(110) Ni$_{3}$CoFe surface (space group Cmcm), 13.8-Å-thick slab by SevenNet-l3i5 (machine-learned potential) -> surface energy 2.5 J m-2
CuSrSeF (space group P4/nmm) by SOGGA (remark: doubtful: it includes the strain energy of another functional's geometry) -> ΔE$_{f}$ -2.0 eV per atom
Zn2Cu2Sn3SiP8 (space group C2) by WC (remark: doubtful: it includes the strain energy of another functional's geometry) -> ΔE$_{f}$ -0.1 eV per atom
(100) Cu$_{3}$CoTi$_{4}$ surface (space group I4mm), 4.3-Å-thick slab by HSE06 (remark: doubtful: it includes the strain energy of another functional's geometry) -> surface energy 1.8 J m-2
BiIn$_{4}$Te$_{2}$ (space group I4$_{1}$/amd), S atom occupying a Te lattice site, 1-in-8 replacement by r2SCAN -> c-axis length 9.612 Å, mean distance between the dopant and its 6 nearest neighbours 2.899 Å, relative change in volume per atom -1.127 %
(110) GaPd$_{2}$Mg surface (space group Fm$\bar{3}$m), 8.7-Å-thick slab by LDA -> vacuum work function 4.7 eV
ordered In$_{0.25}$Al$_{0.75}$P$_{0.25}$As$_{0.75}$ (space group P3m1), neutral Al monovacancy (site 1 of 3), 32-atom cell, μ$_{i}$ = μ$_{i}$(pure element) by PBEsol -> formation enthalpy 4.2 eV
In$_{2}$SSe$_{2}$, Te atom occupying a Se lattice site (site 1 of 2) in a sheet, 1-in-8 replacement by LDA -> conduction band minimum below the vacuum level 4.9 eV
(100) MnSr$_{2}$O$_{3}$Cl surface (space group P4/nmm), 3.9-Å-thick slab by r2SCAN -> net spin moment 0.6 Bohr magnetons per atom
demicheleite-(Cl) (BiSCl) (space group Pnma) by vdW-DF-C09 -> volume per atom 25 Å³ per atom; vs observed: volume = 25.79 Å³/atom (diffraction)
Hf4FePt (space group P4/mcc), Ni substituting for Fe, 1 in 4 by r2SCAN -> length of lattice vector a 6.396 Å, c-axis length 5.550 Å, mean distance between the dopant and its 10 nearest neighbours 2.688 Å, relative change in volume per atom -0.335 %
Sc2RuZn2 (space group I4/mmm), In substituting for Zn, 1 in 10 by r2SCAN-L -> electronic density of states near the Fermi level (within about 0.4 eV) 0.418 states/eV per atom
MgCa$_{3}$O$_{4}$ (space group Pmmm), neutral Mg monovacancy, supercell size: 32 atoms by PBE0 -> calculated energy of the lowest unoccupied state relative to the highest occupied state 0.000 eV, total magnetic moment per cell 1.999 μB, maximum site-projected spin moment 0.358 μB
Mn$_{3}$N$_{2}$, (101) thin film, ~11 Å thick by PBEsol (remark: not the ground state; doubtful) -> net spin moment 0.7 Bohr magnetons per atom
Ni$_{4}$Sr$_{3}$Ge$_{4}$ (space group I$\bar{4}$3m), neutral Ge on the Ni site, 33-atom cell, μ$_{i}$ = μ$_{i}$(pure element) by r2SCAN -> formation enthalpy 0.9 eV
MgZn2O3 (space group P-3m1), (11-20) surface, 9.0 Å film by PET-OMat-S (machine-learned potential) -> surface energy 1.6 J m-2